Calculations on orthorhombic (oIII, Pca2_1) ZrO2 with 1.56% of its oxygen sites left vacant without charge compensation ((001) film under +2% biaxial epitaxial strain, Zr32O63 cell) with DFT (r2SCAN) (remark: not checked against measurements) yield a lattice constant a of 5.390 Å, a lattice constant b of 5.174 Å and a lattice constant c of 5.033 Å.
With DFT-PBEsol, we obtain for rocksalt-structured Al0.83Sc0.17N with substitutional Gd at a cation fraction of 8.33% (stress-free, Al36Sc8Gd4N48 SQS supercell, one configuration) (remark: not checked against measurements) a lattice constant a of 4.233 Å.
With r2SCAN+rVV10, we obtain for wz-GaN with a cation-site B concentration of 4.17% ((0001) film, in-plane biaxial strain -1%, a single quasi-random Ga46B2N48 configuration) (remark: not checked against measurements) a lattice constant a of 3.119 Å and a lattice constant c of 5.159 Å.
With DFT-PBEsol, we obtain for perovskite-structured NdScO3 (space group Pnma, zero stress, pseudocubic axes with a ≤ b ≤ c) a lattice constant a of 3.985 Å, a lattice constant b of 4.000 Å, a lattice constant c of 4.000 Å and a volume per formula unit of 63.71 Å³.
With r2SCAN+rVV10, we obtain for vacancy-compensated Er-doped Pca2₁ ZrO2, Er on 6.25% of cation sites and vacancies on 1.56% of O sites ((111) film, in-plane biaxial strain -2%, a single quasi-random Zr30Er2O63 configuration) (remark: not checked against measurements) a lattice constant a of 5.229 Å, a lattice constant b of 5.042 Å and a lattice constant c of 5.088 Å.
With DFT (LDA), we obtain for wurtzite ZnO with Si on 4.17% of the cation sites and compensating vacancies on 4.17% of the cation sites (stress-free, one quasi-random Zn44Si2O48 cell) (remark: not checked against measurements) a lattice constant a of 3.178 Å and a lattice constant c of 5.135 Å.
With DFT (r2SCAN), we obtain for rocksalt-structured GaN with substitutional Er at a cation fraction of 8.33% (stress-free, Ga44Er4N48 SQS supercell, one configuration) (remark: not checked against measurements) a lattice constant a of 4.287 Å.
With r2SCAN+rVV10, we obtain for Sr/Si co-substituted wurtzite AlN with cation-site fractions of 12.5% Sr and 12.5% Si (stress-free, Al36Sr6Si6N48 SQS supercell, one configuration) (remark: not checked against measurements) a lattice constant a of 3.187 Å and a lattice constant c of 5.110 Å.
Calculations on Heusler LiAg2In with RPBE yield a lattice constant a of 6.744 Å. As measured, it has a = 6.57 Å (diffraction).
Calculations on sphalerite-type AlN with Si occupying 6.25% of the cation sublattice and compensating vacancies occupying 2.08% of it (stress-free, Al44Si3N48 SQS supercell, one configuration) with DFT (r2SCAN) (remark: not checked against measurements) yield a lattice constant a of 4.359 Å.
With RPBE, we obtain for cubic InP [F-43m] (with an isotropic external pressure maintained at 8 GPa) a lattice constant a of 5.794 Å. When InP (F-43m) at ambient pressure is measured, a = 5.87 Å (300 K).
With DFT (LDA), we obtain for rocksalt-structured AlN with substitutional Lu at a cation fraction of 4.17% (stress-free, Al46Lu2N48 SQS supercell, one configuration) (remark: not checked against measurements) a lattice constant a of 4.050 Å.
With r2SCAN+rVV10, we obtain for wz-ZnO with a cation-site Mg concentration of 66.7% ((0001) film, in-plane biaxial strain -1%, a single quasi-random Mg32Zn16O48 configuration) (remark: not checked against measurements) a lattice constant a of 3.225 Å and a lattice constant c of 5.163 Å.
With DFT (LDA), we obtain for wz-Al0.67Sc0.33N with a cation-site Y concentration of 8.33% (stress-free, Al28Sc16Y4N48 SQS supercell, one configuration) (remark: not checked against measurements) a lattice constant a of 3.310 Å and a lattice constant c of 4.934 Å.
Calculations on layered hexagonal (held flat) GaN with Mg on 8.33% of the cation sites and Ti on 8.33% of the cation sites (stress-free, one quasi-random Ga40Mg4Ti4N48 cell) with DFT-PBEsol (remark: not checked against measurements) yield a lattice constant a of 3.344 Å and a lattice constant c of 4.619 Å.
With DFT (r2SCAN), we obtain for tetragonal RhPb2 [I4/mcm] a lattice constant a of 6.725 Å and a lattice constant c of 5.888 Å. In experiments on RhPb2 (I4/mcm), a = 6.651 Å (CuAl2 type, X-ray diffraction).
With hybrid DFT (HSE06), we obtain for Li/Nb co-substituted wurtzite GaN with cation-site fractions of 16.7% Li and 16.7% Nb (stress-free, Ga32Li8Nb8N48 SQS supercell, one configuration) (remark: not checked against measurements) a lattice constant a of 3.263 Å and a lattice constant c of 5.140 Å.
Calculations on a (110) superlattice of rutile TiO2 and HfO2 (1 and 1 cation planes in turn, stress-free, space group Pm, the ideal rutile cell's axes a ≤ b) with r2SCAN+rVV10 (remark: not checked against measurements) yield a lattice constant a of 4.732 Å, a lattice constant b of 4.732 Å, a lattice constant c of 3.107 Å, a volume per formula unit of 34.77 Å³ and a largest deviation of a cell angle from 90° of 1.3 degrees.
Calculations on polar orthorhombic (Pca21) ZrO2 with N on 3.12% of the anion sites and F on 3.12% of the anion sites (fully relaxed Zr32O60N2F2 supercell) with DFT (r2SCAN) (remark: not checked against measurements) yield a lattice constant a of 5.287 Å, a lattice constant b of 5.080 Å and a lattice constant c of 5.113 Å.
Calculations on a perovskite-type SrTiO3/LaScO3 superlattice with (111) interfaces (repeat unit of 2 then 2 cation planes, zero applied stress, P1 symmetry, axes a ≤ b ≤ c of the pseudocubic cell) with r2SCAN+rVV10 (remark: not checked against measurements) yield a lattice constant a of 3.966 Å, a lattice constant b of 3.973 Å, a lattice constant c of 3.977 Å, a volume per formula unit of 62.66 Å³ and a mean bond angle at the anions that join octahedra of 157.9 degrees.
Calculations on layered hexagonal (held flat) GaN with Mg on 25% of the cation sites and Zr on 25% of the cation sites (stress-free, one quasi-random Ga24Mg12Zr12N48 cell) with DFT (LDA) (remark: not checked against measurements) yield a lattice constant a of 3.479 Å and a lattice constant c of 4.504 Å.
Calculations on wz-ZnO with a cation-site Mg concentration of 33.3% ((0001) film, in-plane biaxial strain +1%, a single quasi-random Zn32Mg16O48 configuration) with DFT (LDA) (remark: not checked against measurements) yield a lattice constant a of 3.237 Å and a lattice constant c of 5.058 Å.
With r2SCAN+rVV10, we obtain for wurtzite AlN in which Be replaces 12.5% of the cations and 4.17% of the N sites are left vacant for charge compensation (stress-free, Al42Be6N46 SQS supercell, one configuration) (remark: not checked against measurements) a lattice constant a of 3.090 Å and a lattice constant c of 4.937 Å.
With DFT (LDA), we obtain for planar-constrained hexagonal h-AlN with 29.2% of the cations replaced by Sc (stress-free, Al34Sc14N48 SQS supercell, one configuration) a lattice constant a of 3.389 Å and a lattice constant c of 4.219 Å.